DFT results

monoclinic Br2HfI4Ru [No. 12] / PET-MAD-S 1.6+D3(BJ) (machine-learned potential) / formation energy: -1.11 eV per atom
orthorhombic magnesium gallium oxide [No. 63] / PBEsol / volume: 9.4 Å³ per atom
orthorhombic AuKSSe [No. 26] / LDA / hole mass (harmonic mean over directions): 1.813 m_e
L12 Rh3V, +1.2% uniaxial strain along [001] / PBEsol / volume: 13.3 Å³ per atom; vs lab value: unstrained Rh3V (Pm-3m): volume 13.55 Å³/atom (diffraction)
Zn2ScAl3O8 [R-3m] / HSE06 / density: 4.551 g/cm³ / mean distance to the nearest neighbour: 1.935 Å / lattice constant a: 5.768 Å / lattice constant c: 14.61 Å / mean distance from the Al site to its 6 nearest neighbours: 1.926 Å
trigonal Cd7Se8Zn [No. 156] / Stillinger-Weber (force field) / lowest optical phonon at the zone centre (negative if imaginary): 24.69 cm⁻¹
tetragonal diindium pentatelluride [No. 87], -3% biaxial strain in the (001) plane / PBEsol / volume: 31.6 Å³ per atom; vs lab value: unstrained In2Te5 (C2/c): volume 35.19 Å³/atom (diffraction)
tetragonal strontium acetylide, -4.5% biaxial strain in the (001) plane / LAK / energy relative to the unstrained cell: 35.85 meV/atom / mean in-plane stress, positive in tension: -7.164 GPa
tetragonal CuMg6Zn [No. 139] / PET-OMat-S (machine-learned potential) / shear modulus (Hill average): 21.38 GPa / Young's modulus (Hill average): 54.70 GPa / elastic constant C11: 78.99 GPa / elastic constant C12: 15.71 GPa / elastic constant C13: 35.17 GPa / elastic constant C33: 46.09 GPa
orthorhombic Cu2O3Si [No. 36] / PBEsol / lowest optical phonon at the zone centre (negative if imaginary): 32.72 cm⁻¹ / mean electronic relative permittivity: 4.269 / long-wavelength refractive index (mean over directions): 2.066
V2Nb2MoWP6 [R3] / OFR2 / formation energy: -0.80 eV per atom
tetragonal Ac4Br4S3Se [No. 121] / r2SCAN / volume: 32.7 Å³ per atom